- monoclinic ordered Ga0.75Al0.25N (Cm, no. 8), under biaxial strain of +1% in the (001) plane: GFN1-xTB (tight binding) cell volume per atom 13.0 A^3/atom
- trigonal InAuAgPd (P3m1, no. 156): optB86b-vdW cell volume per atom 18.0 A^3/atom
- hexagonal Zn10CdCa (P6/mmm, no. 191), +2.4% uniaxial strain parallel to [11-20]: DFT-PBE cell volume per atom 17.7 A^3/atom
- orthorhombic Ni2Co2Fe3Mn (Fmmm, no. 69): PET-OMat-S (machine-learned potential) cell volume per atom 11.6 A^3/atom
- TiMoCoAu (P4mm), -0.8% biaxial strain in the (001) plane: DFT-PBE cell volume per atom 14.9 A^3/atom
- monoclinic ordered LiTa0.5Nb0.5O3 (C2, no. 5), +1% uniaxial strain parallel to [010]: MACE-MPA-0+D3(BJ) (machine-learned potential) cell volume per atom 12.0 A^3/atom
- trigonal ordered In0.75Ga0.25Se0.75S0.25 (P3m1, no. 156): PET-OMAD-S+D3(BJ) (machine-learned potential) cell volume per atom 25.6 A^3/atom
- ilmenite-type TiZnO3 (R-3, no. 148), +1.6% uniaxial strain parallel to [11-20]: DFT-PBE cell volume per atom 10.7 A^3/atom
- tetragonal MoW2 (I4/mmm, no. 139): DFT-PBEsol cell volume per atom 15.6 A^3/atom
- Al: DFT-PBE cell volume per atom 16.5 A^3/atom; vs experimental value: volume 16.60 Å³/atom (diffraction)
- TaMoO4 (Pm): rev-vdW-DF2 cell volume per atom 12.0 A^3/atom
- InVO4 (Cmmm): DFT-PBE cell volume per atom 11.7 A^3/atom; vs experimental value: InVO4 (Cmcm): volume 13.53 Å³/atom (diffraction)